Computed values

formula & space group & experiment & theory & V/N [Å^3/atom] \\
\hline
monoclinic ScCuSnS3 & P21/m, monoclinic & - & HSE06 hybrid DFT & 20.0 \\
orthorhombic TaAu & Cmcm, orthorhombic & - & DFT (PBEsol) & 17.1 \\
RbBaAs & F-43m & - & PET-OMAD-S (machine-learned potential) & 40.6 \\
tetragonal SiO2 & I-42d, tetragonal & SiO2 (P3221): volume 12.56 Å³/atom (diffraction) & r2SCAN meta-GGA & 14.9 \\
hexagonal YAuSn & P63mc, hexagonal & volume 22.87 Å³/atom (diffraction) & r2SCAN meta-GGA & 23.5 \\
orthorhombic MgCd2SSe2 & Immm, orthorhombic & - & r2SCAN meta-GGA & 21.4 \\
SrZn2AlGe & I4mm & - & LAK & 21.1 \\
tetragonal Sr2Au2BiSb & P-4m2, tetragonal & - & DFT (PBEsol) & 28.5 \\